First-principles data

tetragonal NbZr2HfN4 (P4/mmm) by r2SCAN -> lattice parameter a 3.201 Å, cell length c 9.077 Å, calculated density 9.102 g/cm3, ⟨dNN⟩ 2.227 Å, minimum nearest-neighbour distance 2.190 Å
Fr2AgGaF6 (Fm-3m) by r2SCAN -> lattice parameter a 8.903 Å
trigonal WTaS2Se2 (P3m1) by r²SCAN+D3(BJ) -> lattice parameter a 3.310 Å, cell length c 12.65 Å
monoclinic GaIn5PSb5 (Cm), Cd-for-In substitution (site 1 of 5), site fraction 1/15 by r2SCAN -> lattice parameter a 14.91 Å, lattice constant b 4.485 Å, cell length c 12.80 Å, average of the 4 shortest interatomic distances from the doping site 2.808 Å, change in average atomic volume -0.672 %
V3WSe8, free-standing 2D crystal by PBEsol -> lattice parameter a 3.266 Å, lattice constant b 11.35 Å, thickness d from the bottommost to the topmost atom 3.293 Å
tetragonal PbSr4O5 (I4) by HSE06 -> lattice parameter a 8.141 Å, cell length c 5.219 Å
beta-ditantalum nitride, Mo-for-Ta substitution, site fraction 1/18 by r2SCAN -> lattice parameter a 5.276 Å, cell length c 4.935 Å, average of the 3 shortest interatomic distances from the doping site 2.143 Å, change in average atomic volume -0.442 %
CdHg3STe3 (Amm2), In substituting for Cd, 1 in 4 by r2SCAN -> lattice parameter a 4.551 Å, lattice constant b 9.082 Å, cell length c 12.85 Å, average of the 4 shortest interatomic distances from the doping site 2.766 Å, change in average atomic volume 0.942 %
M'-yttrium tantalate (P2/c), Sb-for-Ta substitution, site fraction 1/4 by r2SCAN -> lattice parameter a 5.124 Å, lattice constant b 5.478 Å, cell length c 5.308 Å, average of the 6 shortest interatomic distances from the doping site 2.010 Å, change in average atomic volume 0.537 %
orthorhombic In3Zn3Zr2 (Pmmm), Hf-for-Zr substitution, site fraction 1/8 by r2SCAN -> lattice parameter a 4.244 Å, lattice constant b 4.248 Å, cell length c 8.417 Å, average of the 12 shortest interatomic distances from the doping site 2.985 Å, change in average atomic volume -0.235 %
tetragonal Bi2OS2 (P4/nmm) by rVV10 -> lattice parameter a 4.009 Å, cell length c 14.16 Å [measured: a = 3.961, c = 13.802 Å (tetragonal layered, CeOBiS2 type, 300 K, synchrotron powder XRD)]
RbKAlF5 (Pmmm), Sr substituting for K, 1 in 4 by r2SCAN -> lattice parameter a 3.725 Å, lattice constant b 5.812 Å, cell length c 6.411 Å, average of the 10 shortest interatomic distances from the doping site 2.710 Å, change in average atomic volume 1.994 %